DFT results

Calculations on Pb2TiHfO6 in P4/mmm, #123 (at 2 GPa) with GLLB-SC (remark: doubtful) yield an electron effective mass of 0.97 m_e.

With HSE06, we obtain for YCrO3 in Pnma (+3.6% shear strain between [100] and [001]) (remark: not the ground state) a calculated VBM–CBM gap of 3.85 eV.

Calculations on γ-Si3N4 in Fd-3m, #227 (at 1.5 GPa) with PBE yield a calculated VBM–CBM gap of 3.36 eV. In experiments on Si3N4 (γ, spinel, Fd-3m) at ambient pressure, the band gap is 5.05 eV.

Calculations on cubic LaAlO3 in Pm-3m with PBE yield a calculated VBM–CBM gap of 3.49 eV. Experiment gives LaAlO3 (R-3c) a band gap of 5.6 eV (single crystal, optical measurement).

With HSE06, we obtain for KYCoO3 in Imm2 a largest on-site spin moment of 0.902 Bohr magnetons.

With PET-MAD-S 1.6 (machine-learned potential), we obtain for YMg3 in Fm-3m, #225 (at 3 GPa) a V/N of 22.9 A^3/atom.

With LDA, we obtain for Sr2AlTaO6 in P4/mmm, #123 an electron effective mass of 0.40 m_e.

With PBE, we obtain for beta-Ge3N4 in P6_3/m, #176 (remark: without LO-TO splitting) an ω_max(Γ) of 867 cm-1. Experiment gives Ge3N4 (Fd-3m) a highest zone-centre phonon of 856 cm⁻¹ (powder, Raman spectroscopy).

Calculations on ZrTi2N3 in C2/c, #15 with LAK (remark: doubtful: it includes the strain energy of another functional's geometry) yield a total energy with respect to the Immm-ordered phase of 0.563 meV per atom.

With SevenNet-0+D3(BJ) (machine-learned potential), we obtain for HfZrTi2O8 in C2/m (+0.5% biaxial strain in the (100) plane) a V/N of 11.7 A^3/atom.

With MACE-MPA-0 (machine-learned potential), we obtain for GaAlSb2 in P-4m2 a bulk modulus of 52 GPa.

With WC, we obtain for PtPdNi2Ge4 in Pm, #6 (remark: doubtful: the average over energy may be far from the value at the Fermi level itself, and can even change the other way) a mean density of states in a window of roughly ±0.2 eV centred on EF of 0.351 states/eV per atom.